{"formula": "Ba3 La1 O12 Ti4", "sg": "#123", "case": "Hf-on-Ba substitution (Hf_Ba) (site 2 of 3), 1 out of 6", "xc": "PET-OMAD-S (machine-learned potential)", "substitution energy [eV]": 1.9}
{"formula": "As2 Cr1", "sg": "#12", "xc": "OFR2", "density of states within about 0.2 eV of the Fermi level [states/eV per atom]": 0.437}
{"formula": "Cd1 P2 Si1", "sg": "#122", "case": "Pt-on-Cd substitution (Pt_Cd), 1 out of 10", "xc": "SCAN+rVV10", "remark": "doubtful: it includes the strain energy of another functional's geometry", "substitution energy [eV]": 0.3}
{"formula": "Ir2 P2 Sr1", "sg": "#145", "xc": "hybrid DFT (HSE06)", "calculated widest gap near the Fermi level [eV]": 0.617, "calculated gap between filled and empty levels [eV]": 0.617}
{"formula": "C2 Si1 Ti1", "sg": "#115", "case": "P-on-C substitution (P_C), 12.5% P substitution", "xc": "DFT-PBEsol", "calculated widest gap near the Fermi level [eV]": 0.275, "calculated gap between filled and empty levels [eV]": 0.000}
{"formula": "KCrSeTe", "sg": "R3m", "xc": "DFT (r2SCAN)", "formation energy [eV/atom]": -1.0}
{"formula": "Al2 Ni1 Pt1 Ti2", "sg": "#187", "xc": "HISS", "calculated band gap [eV]": 0.0}
{"formula": "RbEuO2", "sg": "R-3m", "case": "neutral Eu interstitial, 28-atom cell", "xc": "DFT-PBEsol", "density of states within about 0.4 eV of the Fermi level [states/eV per atom]": 1.595, "spin polarisation near the Fermi level [%]": 100, "net spin moment of the cell [μB]": 51, "largest spin moment on one atom [μB]": 6.394}
{"formula": "Fe4 Hf1 Ni1", "sg": "#216", "xc": "hybrid DFT (HSE06)", "calculated band gap [eV]": 0.0}
{"formula": "Ta5 Te2", "sg": "#139", "xc": "HSE12s", "calculated band gap [eV]": 0.0}
{"formula": "Cs2 S4 Zn3", "sg": "#72", "case": "Al-on-Zn substitution (Al_Zn) (site 2 of 2), 1 out of 12", "xc": "DFT (r2SCAN)", "substitution energy [eV]": 1.2}
{"formula": "I1 Sc1 Te1", "sg": "#59", "case": "2D form, N = 3 layers", "xc": "rVV10", "hole mass (harmonic mean over directions) [m_e]": 0.243}
{"formula": "Ag1 Ti2 Zr3", "sg": "#123", "xc": "WC", "density of states within about 0.2 eV of the Fermi level [states/eV per atom]": 1.224}
{"formula": "Mg2TiPd9", "sg": "P4/mmm", "xc": "hybrid DFT (HSE06)", "density of states within about 0.4 eV of the Fermi level [states/eV per atom]": 0.605}
{"formula": "Ag3 Pd1", "sg": "#59", "case": "neutral Pd-on-Ag antisite (Pd_Ag) (site 2 of 2), 32-atom simulation cell", "xc": "HISS", "density of states within about 0.4 eV of the Fermi level [states/eV per atom]": 0.195}
{"formula": "Au3 Ni1 Pd2 Sn6", "sg": "#12", "xc": "DFT-PBEsol", "bulk modulus [GPa]": 108}
{"formula": "Ge3 Si10 Sn1", "sg": "#160", "xc": "GFN1-xTB (tight binding)", "density of states within about 0.4 eV of the Fermi level [states/eV per atom]": 0.103}
{"formula": "Fe3 S4", "sg": "#12", "xc": "DFT (r2SCAN)", "density [g/cm³]": 4.998, "mean distance to the nearest neighbour [Å]": 2.252, "lattice constant a [Å]": 11.76, "lattice constant b [Å]": 3.285, "lattice constant c [Å]": 5.706, "β of the conventional cell [°]": 116.9, "lab value": "b = 3.42 Å (X-ray diffraction, on the paper's own axes); Fe3 S4 (greigite, Fd-3m): density = 4.079 g/cm³ (calculated from X-ray cell)"}
{"formula": "CoPt2Al4", "sg": "R-3m", "xc": "PET-OMat-S (machine-learned potential)", "elastic constant C44 [GPa]": 74.87, "Poisson's ratio (Hill average)": 0.281, "longitudinal speed of sound in a polycrystal [km/s]": 5.345, "transverse speed of sound in a polycrystal [km/s]": 2.951, "elastic Debye temperature [K]": 398.0}
{"formula": "Ca1 Cu1 Mg1", "sg": "#129", "xc": "DFT-PBEsol", "density of states within about 0.4 eV of the Fermi level [states/eV per atom]": 0.577, "shear modulus (Hill average) [GPa]": 21.34, "Young's modulus (Hill average) [GPa]": 54.75, "elastic constant C11 [GPa]": 62.87, "elastic constant C12 [GPa]": 31.84, "elastic constant C13 [GPa]": 31.03}
{"formula": "fluorite CaF2", "case": "K-on-Ca substitution (K_Ca), 12.5% K substitution", "xc": "DFT (r2SCAN)", "remark": "doubtful: the cells may be in different spin or electronic states, so their differences needn't come from the stated change", "calculated widest gap near the Fermi level [eV]": 8.015, "lab value": "undoped CaF2 (Fm-3m): band gap = 12.0 eV"}
{"formula": "Au1 Ga1 Zr4(101)", "sg": "#124", "case": "thickness t = 8.4 Å", "xc": "DFT (r2SCAN)", "mean distance to the nearest neighbour [Å]": 2.794, "distance between the film's outermost nuclei [Å]": 6.753, "shortest distance between two atoms [Å]": 2.686}
{"formula": "Ca1 La2 Pd1 Pt2 Sn3(110)", "sg": "#38", "case": "thickness t = 7.9 Å", "xc": "hybrid DFT (HSE06)", "work function [eV]": 2.9}
{"formula": "C3 N4 Nb6 Ta1", "sg": "#8", "case": "neutral B interstitial defect (B_i), 42-atom simulation cell", "xc": "DFT (r2SCAN)", "largest shift of a host atom [Å]": 0.097}